{"formula": "3R-copper indium oxide", "case": "(0001) in-plane biaxial strain of +2.25%, no out-of-plane cell relaxation", "xc": "PET-OMAD-S (machine-learned potential)", "lowest ω_opt(Γ) (< 0 if imaginary) [1/cm]": 117.2}
{"formula": "GaHg₂", "sg": "#189", "xc": "DFT-PBEsol", "V/N [A^3/atom]": 22.1}
{"formula": "ScAlO3", "sg": "R3c", "measured": "ScAlO3 (perovskite, Pnma): longitudinal speed of sound 10.08 km/s (isotropic aggregate value), transverse speed of sound 5.72 km/s (isotropic aggregate)", "xc": "SevenNet-l3i5+D3(BJ) (machine-learned potential)", "elastic constant C44 [GPa]": 100.7, "VRH Poisson's ratio": 0.282, "polycrystalline longitudinal elastic wave velocity vl [km s⁻¹]": 8.965, "polycrystalline transverse sound velocity [km s⁻¹]": 4.940, "Debye temperature derived from elastic moduli [K]": 765.1}
{"formula": "dinickel germanide", "sg": "#194", "case": "-2% (0001) biaxial strain", "xc": "DFT-PBE", "V/N [A^3/atom]": 11.6}
{"formula": "GeSi₃Ti₃Zr", "sg": "#6", "xc": "r2SCAN+SOC", "electronic DOS in a window of about ±0.2 eV centered on the Fermi energy [states/eV per atom]": 0.338}
{"formula": "BiNbO4", "sg": "I-4m2", "case": "at 15 GPa", "measured": "BiNbO4 (P-1) at ambient pressure: volume 13.55 Å³/atom (diffraction)", "xc": "SevenNet-l3i5 (machine-learned potential)", "V/N [A^3/atom]": 14.9}
{"formula": "titania", "sg": "#62", "case": "+4.5% (010) biaxial strain", "measured": "unstrained TiO2 (phase not stated): band gap 3.0 eV (bulk)", "xc": "SCAN", "computed energy band gap [eV]": 3.46}
{"formula": "CoGe₃Nb₃Ru₂", "sg": "#46", "xc": "DFT-PBE", "a [Å]": 7.367, "unit-cell parameter b [Å]": 11.37, "c-axis length [Å]": 6.562}
{"formula": "WZ gallium(III) arsenide", "measured": "GaAs (F-43m): volume 22.59 Å³/atom (diffraction)", "xc": "PET-OMAD-S (machine-learned potential)", "V/N [A^3/atom]": 22.7}
{"formula": "LAO", "sg": "#140", "case": "+3% (001) biaxial strain", "xc": "DFT-PBE", "out-of-plane strain normal to (001) [%]": -2.108}
{"formula": "Cs2HfCl6", "sg": "Fm-3m", "measured": "density 3.9 g/cm³ (single crystal), a = 10.395 Å (K2PtCl6 type)", "xc": "DFT-r2SCAN", "crystal density [g/cm^3]": 3.806, "average nearest-neighbor distance ⟨dNN⟩ [Å]": 2.729, "a [Å]": 10.47, "mean bond length between the Hf site and its 6 nearest neighbours [Å]": 2.450}
{"formula": "rutile vanadium dioxide", "measured": "volume 9.77 Å³/atom (diffraction)", "xc": "PET-OMat-S (machine-learned potential)", "remark": "doubtful: it relaxed to a cell whose proportions differ from the given one's by over 8%", "V/N [A^3/atom]": 10.3}